Calculated properties

K4InI3Br2 (space group C2/m) by GAM (remark: doubtful: it includes the strain energy of another functional's geometry) -> formation energy per atom -1.43 eV atom⁻¹
tetragonal CuSiP₂ (space group #115) by DFT-r2SCAN -> formation energy per atom -0.21 eV atom⁻¹
tetragonal HfV₂N (space group #129) by DFT-r2SCAN -> formation energy per atom -0.97 eV atom⁻¹
tetragonal AgIn₂SbTe₂ (space group #119) by DFT-HSE06 -> formation energy per atom -0.34 eV atom⁻¹
trigonal ordered HgBe₂S₁.₅Se₁.₅ (space group #156) by DFT-PBEsol -> formation energy per atom -0.60 eV atom⁻¹
rhombohedral ordered Ga₀.₅In₀.₅As₀.₂₅Sb₀.₇₅ (space group #160) by DFT-PBEsol -> formation energy per atom -0.08 eV atom⁻¹
In3Al2SbAs4 (space group R3m) by DFT (LDA) -> formation energy per atom -0.23 eV atom⁻¹
In4GaPAs4 (space group Imm2) by r²SCAN+rVV10 -> formation energy per atom -0.36 eV atom⁻¹
CuIn3P2Te2 (space group P-4m2) by DFT-r2SCAN -> formation energy per atom -0.36 eV atom⁻¹
tetragonal Li₄Hf₂ZnIn₅ (space group #139) by DFT-HSE06 -> formation energy per atom -0.26 eV atom⁻¹
tetragonal MoNbAl₂ (space group #123) by RPA@r²SCAN -> formation energy per atom -0.20 eV atom⁻¹
rhombohedral ordered ZnS₀.₇₅Se₀.₂₅ (space group #160) by PET-OMAD-S (machine-learned potential) -> formation energy per atom -0.78 eV atom⁻¹
tetragonal TiSnO₄ (space group #119) by DFT-r2SCAN -> formation energy per atom -2.56 eV atom⁻¹
PbF2 (space group P42/mnm) by DFT-r2SCAN -> formation energy per atom -2.49 eV atom⁻¹ [experiment: PbF2 (Pnma): formation enthalpy -677 kJ/mol, or -2.339 eV/atom (298.15 K, handbook compilation of thermochemical data)]
trigonal TaV₂W₃C₃ (space group #156) by DFT-r2SCAN -> formation energy per atom -0.36 eV atom⁻¹
monoclinic Sn₃S₄Se₂ (space group #12) by r²SCAN+D3(BJ) -> formation energy per atom -0.54 eV atom⁻¹